HSE06 run on monoclinic CsLa2CuSe6 in C2/c finished: theoretical least direct gap = 1.53 eV
r2SCAN run on orthorhombic lithium metagermanate in Imm2 finished: theoretical least direct gap = 3.77 eV; vs expt.: Li2GeO3 (Cmc21): optical gap = 6.0 eV
HSE06 run on tetragonal Cs2TlNbTe4 in I-42m finished: theoretical least direct gap = 2.16 eV, theoretical band gap with spin-orbit coupling = 1.90 eV
HSE06 run on triclinic LiCaAgC4 in P1 finished: theoretical least direct gap = 4.16 eV
HSE06 run on orthorhombic Ba4SnSbI in Imma finished: theoretical least direct gap = 0.43 eV
r²SCAN+U run on LiFe2F6 in P21 finished: theoretical least direct gap = 0.87 eV
HSEsol run on rhombohedral K3CuS2 in R-3c finished: theoretical least direct gap = 3.40 eV, density = 2.28 g/cm³, energy above competing phases = -22 meV/atom
r²SCAN+rVV10 run on orthorhombic dibismuth triselenide in Pnma finished: theoretical least direct gap = 0.51 eV; vs expt.: Bi2Se3 (quintuple-layer structure, R-3m): band gap = 0.3 eV (ARPES)
HSE06 run on orthorhombic sodium hyperoxide in Immm finished: theoretical least direct gap = 2.43 eV
HSE06 run on orthorhombic Ti2TaO6Br in Cmcm finished: theoretical least direct gap = 2.05 eV
HSE06 run on Y2Mg2S5 in Cmcm finished: theoretical least direct gap = 2.95 eV
HSE06 run on trigonal CaBi2Cl2 in P-3m1 finished: theoretical least direct gap = 0.77 eV
HSE06 run on Ag2Pb3Se4 in R-3m finished: theoretical least direct gap = 0.95 eV, theoretical band gap with spin-orbit coupling = 0.54 eV
r²SCAN0 run on orthorhombic barium chlorofluoride in Pnma finished: theoretical least direct gap = 8.26 eV, density = 4.72 g/cm³, energy above competing phases = 27 meV/atom; vs expt.: BaClF (phase not stated): density = 4.51 g/cm³ (291 K, tetragonal)
HSEsol run on Cs2SiSe3 in C2/m finished: theoretical least direct gap = 3.22 eV, density = 4.04 g/cm³, energy above competing phases = -31 meV/atom
HSE06 run on rhombohedral SrHgS2 in R-3m finished: theoretical least direct gap = 2.25 eV, density = 6.10 g/cm³, energy above competing phases = 189 meV/atom